Computed values

WRh3 [P63/mmc], (0001) surface, 6.6 Å film by PET-OMAD-S (machine-learned potential) => surface energy 2.50 J/m²
rock-salt barium sulfide [Fm-3m], neutral Li_{i}, 32-atom host supercell, Ba-rich regime by revPBE (remark: doubtful: it includes the strain energy of another functional's geometry) => E_form 0.72 eV
CsKAgSbCl6 [F-43m] by PBEsol (remark: doubtful: the cell and its end members may not have kept one structure) => excess enthalpy over a mechanical mixture of Fm-3m Cs2AgSbCl6 and Fm-3m K2AgSbCl6 0.472 meV atom⁻¹
PdPtBr4, two-dimensional crystal by SevenNet-0 (machine-learned potential) (remark: doubtful: it relaxed to a cell whose proportions differ from the given one's by over 8%) => formation energy -0.38 eV per atom
In3GaSbP3 [R3m] by PBEsol => formation energy -0.16 eV per atom
cinnabar-type cadmium telluride [P3221], (10-10) face, 9.3 Å thin film by PBE => conduction band minimum below the vacuum level 4.43 eV [lab value: CdTe (F-43m): electron affinity = 4.28 eV]
Sc2InGa3N6 [Pm], Al substituting for Ga (site 3 of 3), 1 in 6 by HSE06 => computed largest eigenvalue gap in the neighborhood of the Fermi level 2.025 eV, computed occupied-unoccupied gap 2.025 eV
Nb8N5 [Cmmm] by PBE => lattice parameter along the a axis 6.129 Å, cell parameter along the b axis 8.781 Å, c-axis length 6.162 Å
InGaS3 [R32], (10-10) face, 5.6 Å thin film by PBE+D4 (remark: doubtful: it includes the strain energy of another functional's geometry) => surface energy 0.35 J/m²
ZrO2 [P42/nmc], (100) surface, 5.4 Å film by r²SCAN (remark: doubtful: it includes the strain energy of another functional's geometry) => surface energy 1.86 J/m² [lab value: ZrO2 (tetragonal, P42/nmc): mean surface energy = 0.9 J/m² (nanostructure, surface enthalpy, nanocrystalline samples, area from XRD crystallite size, oxide melt solution calorimetry)]
RhAl3 [Pm-3m] by LDA => computed energy gap 0.00 eV
Bi2Sb2SeTe5 [Cm] by HSE06 => computed largest eigenvalue gap in the neighborhood of the Fermi level 0.363 eV, computed occupied-unoccupied gap 0.363 eV
GeSSe [P-3m1], In_{Ge} (next to 6 Se), 7.14% In doping by LDA => average DOS within approximately ±0.4 eV of the Fermi level 0.235 states/eV per atom
BiSbSe3 [R3m], two-dimensional crystal, 1 monolayer by HSE06 (remark: doubtful) => ionization potential (IP) 5.99 eV
ferric oxide [R-3c], (0001) face, 6.6 Å thin film by LDA => work function 4.72 eV [lab value: work function = 5.4 eV (α, single crystal, (0001) face, polished and annealed)]
L11 PtCo [R-3m], (11-20) face, 6.8 Å thin film by PBEsol => computed energy gap 0.00 eV [lab value: bulk PtCo (P4/mmm): band gap = 0 eV (metallic, no gap)]
Hf4TiS2Se8 [P3m1], neutral S_{Hf} (site 1 of 4), 45-atom simulation cell by PBE+D3(BJ) (remark: doubtful) => average DOS within approximately ±0.4 eV of the Fermi level 0.141 states/eV per atom
In2GaTe2Se [P3m1] by PBEsol => formation energy -0.30 eV per atom
ordered GeS0.25Se0.75 [Pm] by rVV10 => average distance from Se to its 3 nearest neighbors 2.623 Å
CoNiGe2 [Pmc21], (010) face, 17.9 Å thin film by LDA => average DOS within approximately ±0.2 eV of the Fermi level 0.402 states/eV per atom
WSiC2 [P63mc], neutral C vacancy (next to 1 Si and 3 W), 32-atom cell, from the pure elements by SCAN (remark: doubtful: it includes the strain energy of another functional's geometry) => E_form -0.09 eV
Ti2CoAl3 [P4mm], (110) face, 6.1 Å thin film by MACE-MPA-0 (machine-learned potential) => surface energy 1.53 J/m²
SiC [I4/mmm], N substituting for C, under +2% of biaxial strain in the (001) plane, 1 in 16 by PBEsol => lattice parameter along the a axis 2.912 Å, c-axis length 3.990 Å, mean dopant-site bond length (CN = 6) 2.070 Å, relative change in volume per atom 0.059 %
SnGeS4, sheet by LAK => ionization potential (IP) 6.26 eV
NaCl-type cesium chloride, (110) face, 7.5 Å thin film by PBE => ionization potential (IP) 5.30 eV [lab value: CsCl (Pm-3m): ionisation energy = 7.71 eV (photoelectric threshold)]
tetragonal molybdenum dioxide, (001) face, 4.7 Å thin film by PBEsol (remark: doubtful: the cells may differ in a second way, such as a distortion that only some of them made, so their differences needn't come from the stated change) => net magnetic moment μ 0.00 μ_B/atom
TaNb3V2C6 [C2/m], (100) surface, 13.8 Å film by PBEsol => average DOS within approximately ±0.2 eV of the Fermi level 0.459 states/eV per atom
wurtzite mercury sulfide [P63mc], (10-10) face, 14.4 Å thin film by PBEsol => ionization potential (IP) 5.48 eV [lab value: HgS (phase not stated): ionisation energy = 5.9 eV (photoelectric threshold)]
dhcp Co [P63/mmc], (0001) surface, 9.9 Å film by LDA (remark: doubtful: it includes the strain energy of another functional's geometry) => surface energy 2.71 J/m² [lab value: Co (phase not stated): mean surface energy = 2.282 J/m² (high temperature, printed temperature unit doubtful)]
vanadium diselenide [P-3m1], Cl_{Se}, +1.5% (0001) epitaxial strain, dopant fraction 1/16 by PBE+D3(BJ) => average DOS within approximately ±0.4 eV of the Fermi level 0.608 states/eV per atom, near-E_F spin polarization -11.67 %, largest atomic spin magnetic moment 0.878 μ_B
Zr4PtZn [C2/m] by LDA => formation energy -0.46 eV per atom
wurtzite CdS [P63mc] by PBE => computed energy gap 1.23 eV [lab value: band gap = 2.4 eV (bulk)]